Simulation summary

Compound, Symmetry, Theory, Remark, Result, experiment
rhombohedral In1 Sb1 Sn3(10-17) surface, "R-3m, #166", r2SCAN+rVV10, -, surface energy 0.69 J/m², -
monoclinic Cu2 Ge1 O5 Pd1, "P2/m, #10", r²SCAN, -, volume 10.6 Å³ per atom, -
Sr9LaNi5O20, I4, r²SCAN, -, centre of the filled O p states -1.85 eV, -
orthorhombic La2 Ni1 S5 Zn1, "Pnma, #62", r2SCAN+rVV10, -, volume 20.9 Å³ per atom, -
orthorhombic Au2 Cr1 O6 Pt1, "Imma, #74", r2SCAN+U, the magnetic order is undecided, largest atomic moment 2.21 μB; magnetisation 0.24 T; size of the spin polarisation at Fermi level 49 %; lead of parallel spins over the best other order 3 meV per magnetic atom, -
kröhnkite-type Na2Mn(SO4)2·2H2O, -, r2SCAN+U, -, shear modulus 22 GPa; Young's modulus 56 GPa, -
tetragonal Ba1 Hg1 Sn1 Te4(210) surface, "P4/nbm, #125", r2SCAN+rVV10, -, surface energy 0.42 J/m², -
monoclinic N2 O7 Pt1, "P2_1/c, #14", r2SCAN+rVV10, -, formation energy -0.33 eV per atom, -
tetragonal Cu2 Ge1 O4, "I4_1/a, #88", r2SCAN+U+rVV10, -, largest atomic moment 0.69 μB; magnetisation 0.00 T; lead of parallel spins over the best other order -30 meV per magnetic atom, "Cu2 Ge1 O4 (I41/amd): ordered moment 0.89 μB (for Cu, roughly, at 2 K, by neutron diffraction, on a powder)"
tetragonal B1 Ti2, "I4/mcm, #140", r²SCAN, -, net magnetic moment 0.00 μB per atom, -
PtCu2P2, P1, r2SCAN+rVV10, -, density 9.13 g/cm³; energy above competing phases 81 meV/atom; cohesive energy 4.69 eV/atom; states at Fermi level 0.16 per eV per atom, -
orthorhombic Ba2 Mo2 N4 Sn1, "Immm, #71", r²SCAN, -, theoretical band gap 0.00 eV, -